DFT results

mBEEF predicts that YTaN2O [Fmmm] (on the lattice of LaTaN2O) has a calculated band-gap energy of 1.3 eV. Measurements on unstrained YTaN2O (alloy, Pnma) find a band gap of 2.1 eV (diffuse reflectance).
M06-2X gives B4SbAsP2 [Pm, monoclinic] (+4.5% shear strain between [010] and [001]) a calculated band-gap energy of 3.1 eV.
TPSSh predicts that Cd2SiGeP3Sb [P1, triclinic] (on the lattice of Cd2SiGeP3As) has a calculated band-gap energy of 1.3 eV.
DFT (r2SCAN) predicts that LuAgMo2O8 [P-3m1] (at 20 GPa) has a calculated band-gap energy of 2.6 eV. When LuAgMo2O8 (scheelite-type, I41/a) at ambient pressure is measured, the band gap is 3.08 eV.
r2SCAN+rVV10 gives Ga3AlNa4O8 [P1, triclinic] (on the lattice of Cu4AlGa3O8) a calculated band-gap energy of 4.1 eV.
r2SCAN+D3(BJ) gives C4H8N2O4 [C2/m] (at 6 GPa) a calculated band-gap energy of 3.3 eV.
AM05 predicts that CoV [P4/nmm, tetragonal] has a calculated band-gap energy of 0.0 eV.
hybrid DFT (HSE06) gives BaSb3 [P21/c, monoclinic] (at 6 GPa) a calculated band-gap energy of 0.0 eV.